First-principles data

AgCuF6 in R-3, +2.4% biaxial strain in the (11-20) plane, other dimensions held | DFT-HSE06 | net moment: 0.0 μB per atom
SrSnTe2 in R-3m | DFT (LDA) | calculated smallest direct gap: 1.196 eV
PbCl4 in C2/c, at 4.5 GPa | MACE-MPA-0+D3(BJ) (machine-learned potential) | volume: 25 Å³ per atom [experiment: PbCl4 (C2/c) at ambient pressure: volume = 30.40 Å³/atom (150 K, diffraction)]
rhombohedral MgSiO3 in R3c, at a pressure of 6 GPa | DFT (LDA) | calculated smallest direct gap: 6.037 eV [experiment: MgSiO3 (enstatite, Pbca) at ambient pressure: band gap = 8.8 eV (300 K, normal-incidence specular reflectance)]
In4BiSb2Se in I-42m, +1% biaxial strain in the (100) plane | DFT-r2SCAN | volume: 36 Å³ per atom
tetragonal CaB2C2 in I4/mcm | DFT-r2SCAN | shear modulus (Hill average): 102.7 GPa | Young's modulus (Hill average): 248.2 GPa | elastic constant C11: 439.6 GPa | elastic constant C12: 227.0 GPa | elastic constant C13: 17.44 GPa
PtCuIn4 in I422 | DFT-PBEsol | resistivity times mean free path, ρλ (along c): 10.38 10⁻¹⁶ Ω m² | Poisson's ratio (Hill average): 0.373 | longitudinal speed of sound in a polycrystal: 3.600 km/s | transverse speed of sound in a polycrystal: 1.617 km/s | elastic Debye temperature: 201.9 K
tetragonal Fe4AlGa3Ge4 (iron aluminum gallium germanide) in I4mm | DFT-HSE06 | longitudinal speed of sound in a polycrystal: 6.153 km/s | transverse speed of sound in a polycrystal: 3.635 km/s | elastic Debye temperature: 497.1 K
trigonal Ti2Sn2PtS10 (titanium tin platinum sulfide) in P-3m1, at the lattice parameters of Zr2Sn2PtS10 | TM | calculated smallest direct gap: 0.455 eV
tetragonal Sr2SiO4 in I4/mmm | r²SCAN+D3(BJ) | energy of formation: -3.1 eV per atom [experiment: Sr2SiO4 (phase not stated): formation enthalpy = -2304.5 kJ/mol (298 K)]
orthorhombic Sc3In2AlN6 (scandium indium aluminum nitride) in Amm2 | DFT-PBEsol | volume: 11 Å³ per atom
tetragonal ZnTl2SnAs4 (zinc thallium tin arsenide) in I-42m | vdW-DF3-opt1 | volume: 27 Å³ per atom